Simulation summary

Compound & Symmetry & System & Theory & Remark & Result & expt. \\
\hline
tetragonal Ca2ScPt7As3 & I-4m2 & - & r2SCAN+rVV10 & - & bulk elastic modulus 150 GPa & - \\
α-GaTe & - & start: r²SCAN & GW (G0W0 from r2SCAN) & - & calculated VBM–CBM gap 1.62 eV & band gap = 1.66 eV (monoclinic layered, photoluminescence) \\
hexagonal TaCoB & P-62m & - & r2SCAN meta-GGA & - & heat of formation -0.61 eV atom⁻¹ & - \\
Ru7B3 & P63mc & dilute As solute & r2SCAN meta-GGA & - & ΔH_sol(As) 1.28 eV; E_sol(As) at the solubility limit 1.96 eV; volume change per As solute atom 1.6 Å³ & - \\
BaCu4S4 & I4/m & (211) surface & r2SCAN meta-GGA & - & work function Φ 4.62 eV & - \\
hexagonal Sc2MgN & P63/mmc & (10-11) surface plane & r2SCAN meta-GGA & - & surface energy σ 1.26 J m⁻² & - \\
Hf5Ge3 & P63/mcm & (11-22) surface & DFT (PBEsol) & - & work function Φ 3.90 eV & - \\
tetragonal MgHg4S5 & I-4m2 & Co interstitial defect & the study of a defect (r2SCAN+rVV10, against HSE06's band edges) & - & formation energy of the interstitial with the Fermi level at midgap, referenced to the pure element -0.02 eV & - \\
rhombohedral Zr2Zn3Al & R-3m & - & r2SCAN+rVV10 & - & crystal density 6.75 g/cc; ΔE vs. competing phases 1 meV/atom; cohesive energy of the solid 3.91 eV atom⁻¹; density of states at the Fermi energy 0.43 per eV per atom & - \\
HgBeTe2 & I-42d & - & HSE06 hybrid DFT & - & net magnetic moment μ 0.00 μB per atom & - \\
tetragonal In3Te2Se & I4/mmm & - & r2SCAN+rVV10 & - & net magnetic moment μ 0.00 μB per atom & - \\
tetragonal Nb3Mo & P4/mmm & (113) surface plane & r2SCAN meta-GGA & - & work function Φ 3.79 eV & - \\
triclinic Lu7Nb8MoC16 & P-1 & - & r2SCAN meta-GGA & - & V/N 12.3 Å³/atom & - \\
tetragonal MnPt5Sn & P4/mmm & - & r2SCAN meta-GGA & - & maximum on-site magnetic moment 4.07 μB; magnetisation μ0M 0.43 T; absolute spin polarisation at the Fermi level 12 %; energy gain of the FM state over the most stable alternative spin configuration 52 meV per magnetic atom & - \\
orthorhombic Ga2Al4O8(O2) & Pnnm & (100) surface plane & r2SCAN meta-GGA & - & surface energy σ 1.00 J m⁻² & - \\
monoclinic V9Fe3Ga4 & Pm & (12-2) surface plane & r2SCAN meta-GGA & - & surface energy σ 2.19 J m⁻² & - \\
C15 YFe2 & Fd-3m & - & r2SCAN meta-GGA & - & maximum on-site magnetic moment 2.58 μB; magnetisation μ0M 0.86 T; absolute spin polarisation at the Fermi level 75 %; energy gain of the FM state over the most stable alternative spin configuration 81 meV per magnetic atom & ordered moment = 1.77 μB (MgCu2 type, for Fe), saturation moment per atom = 0.967 μB (0 K) \\
C16 Zr2Ni & - & (332) surface plane, no spin & r2SCAN+rVV10 & - & surface energy σ 2.16 J m⁻² & - \\
tetragonal InAlP2 & P-4m2 & - & HSE06 hybrid DFT & - & calculated smallest direct gap 2.48 eV; calculated Eg (with SOC) 2.21 eV; crystal density 3.69 g/cc; ΔE vs. competing phases 16 meV/atom & In0.5Al0.5P (zincblende random alloy, F-43m): smallest direct gap = 2.6 eV (film, low-temperature optical absorption) \\
orthorhombic RbGd2Se6 & Immm & - & r2SCAN meta-GGA & the magnetic order is undecided & maximum on-site magnetic moment 6.99 μB; magnetisation μ0M 0.60 T; absolute spin polarisation at the Fermi level 0.00 %; energy gain of the FM state over the most stable alternative spin configuration 0.0 meV per magnetic atom & - \\
HgCd2SeS2 & Cmc21 & - & a fit to the RPA's screening (on r2SCAN's bands) & - & screening parameter 1.20 Å⁻¹ & - \\
rhombohedral Ba2Ag2Se3 & R-3m & - & an optimally tuned hybrid with spin-orbit coupling & - & calculated VBM–CBM gap 2.72 eV & - \\
tetragonal Ga2SnTe & I-42d & - & HSE06 hybrid DFT & - & Nv*K* for holes (HSE06) 1.8; HSE06 hole effective mass along the lightest direction 0.36 mₑ; HSE06-calculated hole mass mh along the highest-mass direction 0.36 mₑ; minimum vertical separation between the two highest valence bands near the VBM (HSE06) 0.00 eV; assured Nv*K* for holes (HSE06) 1.8; assured hole DOS mass mdh calculated with the HSE06 hybrid functional 0.53 mₑ & - \\
orthorhombic SrPdGa3 & Cmcm & (111) surface plane & DFT (PBEsol) & - & surface energy σ 1.08 J m⁻² & - \\